First-principles data

## WGeSi (space group I4mm), V_Si× defect, 27-atom cell, μi = μi(pure element)
DFT-r2SCAN results
remark: doubtful: it includes the strain energy of another functional's geometry
formation energy E_f: 1.88 eV

## Pb3ZrTi2O9 (space group Pm), neutral Pb vacancy (6-fold site), 30-atom cell
DFT-PBEsol results
mean radial shift ⟨Δr⟩ of the defect's first neighbours (negative if inward): 0.253 Å
largest host-atom relaxation distance: 0.661 Å

## H₄NF (space group P6₃mc), (101̄0)-oriented surface, 7.5 Å thick film
HSEsol results
electron affinity: 0.72 eV

## half-Heusler yttrium platinum bismuth
DFT (LDA) results
atomic volume: 24.0 Å3/atom

## Ti₆CN₅ (space group P1̄), V_N× defect (site 3 of 3), 24-atom cell, μi = μi(pure element)
r²SCAN+D3(BJ)-ATM results
remark: doubtful: it includes the strain energy of another functional's geometry
formation energy E_f: 3.29 eV

## RuCoAl2 (space group P21), (001) surface, 9.3 Å film
DFT (LDA) results
work function: 4.78 eV

## WMoGe2Si2 (space group C2/m), (100) surface, 16.0 Å film
WC results
work function: 4.49 eV

## Hf4SeS3Te4, neutral Te vacancy (site 2 of 2) in a sheet, 36-atom cell
DFT-PBE results
calculated ε(lowest unoccupied) − ε(highest occupied): 0.000 eV

## WSi₃C₄ (space group P3m1)
PET-MAD-S 1.6 (machine-learned potential) results
formation energy from the elements: -0.04 eV/atom

## In2GaAlSb4 (space group Cm), (010) surface, 6.8 Å film
DFT-PBE results
electron affinity: 4.46 eV

## barium selenate (BaSeO₄) (space group Pnma), (100)-oriented surface, 13.7 Å thick film
DFT-PBE results
E_vac − E_VBM: 5.71 eV

## Ag₃AuCd₄Sb₄ (space group P4̄3m)
DFT-PBE results
remark: doubtful
density of states within about 0.4 eV of the Fermi energy: 0.347 states/eV per atom

## GaAl₃N₄ (space group Pm), Oᵢ× defect, 32-atom supercell
HSE06@PBE results
calculated largest spacing between adjacent energy levels near the Fermi level: 4.787 eV
calculated ε(lowest unoccupied) − ε(highest occupied): 4.787 eV
lab value: Al0.75Ga0.25N (alloy, wurtzite, P63mc): band gap = 5.25 eV (film, 300 K, deep-UV photoluminescence)

## YGaPb (space group P-62m)
SevenNet-0 (machine-learned potential) results
remark: without LO-TO splitting
highest optical phonon frequency at Γ: 142 cm⁻¹

## TaNbC₂ (space group R3̄m), (112̄0)-oriented surface, 7.9 Å thick film
DFT-PBEsol results
avg. NN distance rNN: 2.141 Å
distance between the top and bottom atomic planes of the slab: 6.298 Å
minimum interatomic distance: 2.072 Å

## aluminum trichloride (AlCl₃), V_Al× defect in a sheet, 32-atom supercell
HSE06@PBE results
electron affinity: 6.31 eV

## NbWS2Se2 (space group P-6m2), neutral Li interstitial, 24-atom cell, from the pure elements
DFT-PBE results
remark: doubtful: it includes the strain energy of another functional's geometry
formation energy E_f: -1.34 eV

## Ga₆TeSe₂S₃, freestanding sheet
DFT (LDA) results
calculated Eg: 1.85 eV

## CoGa₃ (space group P4₂/mnm), (100)-oriented surface, 9.4 Å thick film
DFT-PBE results
surface formation energy: 1.45 J m⁻²

## cristobalite-type boron arsenate, V_O× defect, 30-atom supercell
DFT-r2SCAN results
largest host-atom relaxation distance: 0.436 Å

## Ga₃AsSb₂ (space group P3m1), Zn_Ga defect (next to 3 As and 1 Sb), site fraction 1/12
DFT-PBE results
remark: doubtful: it includes the strain energy of another functional's geometry
substitution energy: 0.26 eV

## NbW3TeS3Se4, sheet
SevenNet-l3i5 (machine-learned potential) results
mixing energy relative to isostructural NbW₃S₄Se₄ and NbW₃Te₄Se₄ sheets: 9.205 meV/atom

## wolframite-type scandium orthoniobate (space group P2/c), (001)-oriented surface, 7.6 Å thick film
DFT-r2SCAN results
calculated Eg: 3.19 eV
lab value: bulk ScNbO4 (monoclinic wolframite-type, P2/c): band gap = 4.8 eV (powder, UV-vis diffuse reflectance)

## 3R-molybdenum(IV) sulfide (space group R3m), freestanding sheet, 4-layer
rVV10 results
cleaving energy: 0.51 J m⁻²